Simulation summary

Formula & Space group & Case & Theory & Average volume per atom [A^3/atom] & lab value \\
\hline
CeSc$_{4}$Al$_{5}$ & R$\bar{3}$m, rhombohedral & - & r²SCAN & 20 & - \\
KLiGeF6 & P312 & - & HSEsol & 14 & - \\
RbAuAs2 & Cmce & - & r2SCAN+rVV10 & 28 & - \\
MgZrN2 & Fd-3m & - & GGA-PBE & 12 & - \\
PbYCuS$_{3}$ & Cmcm, orthorhombic & - & HSE06 & 22 & - \\
ZnBe$_{2}$N$_{2}$ & I4/mmm, tetragonal & - & GGA-PBEsol & 10 & - \\
La$_{2}$ZnGe$_{3}$ & P6/mmm, hexagonal & - & r²SCAN & 23 & - \\
LiZr$_{5}$Ga$_{3}$ & R$\bar{3}$c, rhombohedral & - & r²SCAN & 19 & - \\
GeAs (germanium arsenide) & P6$_{3}$mc, hexagonal & - & r2SCAN+D4 & 23 & - \\
CsOH·4H$_{2}$O & P1, triclinic & - & r²SCAN & 10 & - \\
MgAgAs-type ScAuSn & - & spin-restricted & GGA-PBE & 23 & ScAuSn (F-43m): volume = 22.04 Å³/atom (diffraction) \\
Y(BH$_{4}$)Br$_{2}$ & I222, orthorhombic & - & r2SCAN+rVV10 & 17 & - \\
AgP$_{2}$O$_{6}$ & Pmc2$_{1}$, orthorhombic & - & r²SCAN & 18 & - \\
CdNiO4V & Imma & - & r²SCAN & 11 & - \\
ZrMnSi & Pnma, orthorhombic & - & r²SCAN & 16 & - \\
Na4Li11Nb5O20 & P2/c & - & HSE06 & 10 & - \\